First-principles data

Pb2FeNbO6 (space group Pmm2), spins ferromagnetic | PBE+U | maximum local spin moment: 4.190 Bohr magnetons [experiment: PbFe0.5Nb0.5O3 (alloy, rhombohedral perovskite, R3): ordered moment 2.55 μB (polycrystal, for Fe, 4.2 K, neutron diffraction)]
monoclinic RbK5I6 (space group #12) | PBE+D3(BJ) | electron effective mass: 0.32 m_e
Ca2CuFeO4 (space group P4/mmm) | rigid-ion Morse (force field) (remark: doubtful: it relaxed to a cell whose proportions differ from the given one's by over 8%) | modulus of rigidity (Hill average): 71.09 GPa | VRH Young's modulus: 182.2 GPa | stiffness matrix element C11: 359.0 GPa | stiffness matrix element C12: 168.8 GPa | stiffness matrix element C13: 25.21 GPa | stiffness matrix element C33: 201.8 GPa
trigonal InGa3TeSe3 (space group #156), +3% biaxial strain in (0001), no Poisson relaxation | PBE+D3(BJ) | strain-induced change in total energy: 13.28 meV/atom | ⟨σ∥⟩ (tension positive): 2.515 GPa
Au2AlPbO4 (space group P-6m2) | PBE | unit-cell parameter a: 3.184 Å | lattice constant c: 25.86 Å | calculated density: 10.12 g/cc | average nearest-neighbor distance ⟨dNN⟩: 2.078 Å | minimum first-shell coordination distance d_min of Al: 2.038 Å | maximum first-shell Al–neighbour separation r_max: 2.039 Å
orthorhombic ZrVN2 (space group #25) | PET-OMat-S (machine-learned potential) | formation energy from the elements: -1.17 eV/atom
VMoN2 (space group P-6m2), -1.5% biaxial strain in the (0001) plane | PBEsol | DOS near EF (about ±0.2 eV): 0.478 states/eV per atom | strain-induced change in total energy: 9.302 meV/atom | ⟨σ∥⟩ (tension positive): -11.11 GPa
tetragonal Sn2GeC (space group #115), +2% biaxial strain in (001), no Poisson relaxation | rSCAN | calculated energy gap: 0.00 eV
monoclinic Cr3Ag4CuO8 (space group #3) | r2SCAN | net magnetization: 0.07 μB per atom
Co3N (space group P6322) | PBEsol | net magnetization: 0.61 μB per atom
cubic RhGe (space group #221) | PBE | calculated density: 9.988 g/cc | average nearest-neighbor distance ⟨dNN⟩: 2.666 Å | unit-cell parameter a: 3.079 Å | average of the 8 shortest interatomic distances from the Rh site: 2.666 Å [experiment: RhGe (Pnma): density 9.7 g/cm³ (calculated from X-ray cell)]
cubic Nb (space group #229) | PBEsol | cell volume per atom: 17.5 Å^3/atom [experiment: volume 18.07 Å³/atom (diffraction)]
trigonal MoReS4 (space group #164), under an applied pressure of 1 GPa | PBE+D3(BJ) | volume strain εV: -1.772 %
rhombohedral HfWTi3C5 (space group #160) | PBEsol | formation energy from the elements: -0.76 eV/atom
rhombohedral ZrTi2Nb2N5 (space group #160) | PET-MAD-S 1.6 (machine-learned potential) | modulus of rigidity (Hill average): 102.4 GPa | VRH Young's modulus: 268.8 GPa | stiffness matrix element C11: 356.4 GPa | stiffness matrix element C12: 124.9 GPa | stiffness matrix element C13: 222.0 GPa | stiffness matrix element C33: 323.5 GPa
orthorhombic Sc2HfO5 (space group #36) | r2SCAN (remark: doubtful) | electron effective mass: 1.81 m_e